compound, space group, method, remark, formation enthalpy [eV atom⁻¹], measured
Sn2Bi2Te5, R3m, rev-vdW-DF2, -, -0.2, -
ordered CdS0.5Se0.5, Pm, BLYP, -, -0.7, -
intermetallic Pd3Fe, I4/mmm, PBE, -, -0.1, Pd3Fe (Pm-3m): formation enthalpy -63.99 kJ/mol (high-temperature direct synthesis calorimetry)
CuGaSSe, I212121, PBEsol, -, -0.5, -
tantalum vanadium nitride (TaVN2), Imm2, PBEsol, -, -1.6, -
tantalum tungsten selenide (TaWSe4), P-6m2, PBE+D3(BJ), -, -0.7, -
ordered Mo0.25W0.75, P2/m, SevenNet-0 (machine-learned potential), -, 0.0, -
tetragonal perovskite BaTiO3, -, MACE-MPA-0+D3(BJ) (machine-learned potential), -, -3.3, formation enthalpy -1659.8 kJ/mol (298 K)
PtNiGeSi, Pm, RPBE, doubtful: it includes the strain energy of another functional's geometry, -0.4, -
intermetallic Fe3PtNi8, Pmmm, PBE, doubtful: it includes the strain energy of another functional's geometry, -0.1, -
hafnium tantalum titanium silicide (HfTaTi2Si4), Pmmm, PET-MAD-S 1.6 (machine-learned potential), -, -0.4, -
BaInO2I, Cmcm, PBE+D4, -, -1.9, -
titanium tin selenide (TiSn3Se8), P-3m1, r2SCAN, doubtful: it includes the strain energy of another functional's geometry, -0.6, -
HfCo3Si4, Pm, MACE-MPA-0 (machine-learned potential), -, -0.5, -
yttrium tantalum oxide (YTaO4), I-4m2, MACE-MPA-0+D3(BJ) (machine-learned potential), -, -3.4, "YTaO4 (M' monoclinic, P2/c): formation enthalpy -2067 kJ/mol (powder, 298 K, oxide melt solution calorimetry with literature oxide enthalpies)"
intermetallic CoPtNi2, Pmmm, r2SCAN+rVV10, doubtful: it includes the strain energy of another functional's geometry, -0.1, -
ZnGeN2, R3m, PBEsol, -, -0.3, -
MgGeN2, R-3m, MACE-MPA-0+D3(BJ) (machine-learned potential), -, -0.6, -
CaV2SiO6, C2, PBE+U, -, -2.9, -
NiCr2PtO6, Cmmm, PBE+U, -, -1.6, -
TiZrO4, R-3m, BLYP, doubtful: it includes the strain energy of another functional's geometry, -3.2, "TiZrO4 (orthorhombic alpha-PbO2 type, disordered, Pbcn): formation enthalpy -2015 kJ/mol (powder, 298 K, oxide-melt solution calorimetry with tabulated oxide enthalpies)"
Ag2FI, R-3m, PBE, -, -0.6, -
magnesium copper vanadium fluoride (MgCuVF6), P-31c, PBE+U, -, -2.9, -
Sr3Hf2NbO9, P4/mmm, SevenNet-0 (machine-learned potential), -, -3.2, -
InGaAsP, Pmm2, PBEsol, -, -0.3, -
strontium rhenium oxide (SrReO3), P63mc, MACE-MPA-0 (machine-learned potential), doubtful: it relaxed to a cell whose proportions differ from the given one's by over 8%, -2.1, -
intermetallic MnFePtNi5, Imma, MACE-MPA-0 (machine-learned potential), -, -0.2, -
lanthanum yttrium ruthenium phosphide (LaYRu4P4), C2/m, MACE-MPA-0 (machine-learned potential), -, -1.0, -
BaPbZrSnO6, Pmmm, PBEsol, -, -2.4, -
NbPtS4, P2/m, LDA, -, -0.8, -
PbBeS2, P3m1, MACE-MPA-0 (machine-learned potential), doubtful: it relaxed to a cell whose proportions differ from the given one's by over 8%, -0.5, -
gallium scandium indium nitride (GaSc6InN8), C2/m, PBEsol, -, -1.5, -